First-principles data

Pt2Cu (space group Cmcm), (100) surface, 5.6 Å film by r2SCAN+SOC -> calculated band gap 0.00 eV
orthorhombic CsNa2H2F (space group Immm, orthorhombic), (010) surface plane, thickness t = 11.5 Å by HISS+SOC (remark: doubtful: it includes the strain energy of another functional's geometry) -> surface energy σ 0.22 J m⁻²
hexagonal ScZrNi4Al2 (space group P-6m2, hexagonal) by PET-OMat-S (machine-learned potential) -> elastic constant C44 51.54 GPa, Poisson's ratio (Voigt–Reuss–Hill average) 0.313
rhombohedral Ru6NiAl7 (space group R-3, rhombohedral), point defect Hg_Al (next to 2 Ni and 6 Ru), 1 out of 14 by HSE06 (remark: doubtful: it includes the strain energy of another functional's geometry) -> substitutional energy 3.57 eV
V4InGaC2 (space group P-6m2), (11-20) surface, 7.4 Å film by HSEsol -> D(E) averaged from about 0.2 eV below to about 0.2 eV above E_F 0.418 states/eV per atom
orthorhombic Nb2CN (space group Cmc21, orthorhombic), neutral point defect V_N, pure-element reservoirs, 32-atom supercell by LDA (remark: doubtful: it includes the strain energy of another functional's geometry) -> formation energy 4.66 eV
beta-GaSe, point defect Nb_Ga, 1 out of 16 by DD-r2SCANH -> calculated widest band gap in the vicinity of the Fermi level 1.669 eV, calculated occupied-unoccupied gap 1.669 eV, total spin magnetic moment of the cell 2 μ_B, maximum atom-resolved spin moment 1.374 μ_B; vs measured: undoped GaSe (P63/mmc): band gap 2.0 eV
orthorhombic Rb2CuTaS4 (space group Fddd, orthorhombic), (100) surface plane, thickness t = 5.5 Å by r2SCAN -> calculated band gap 0.91 eV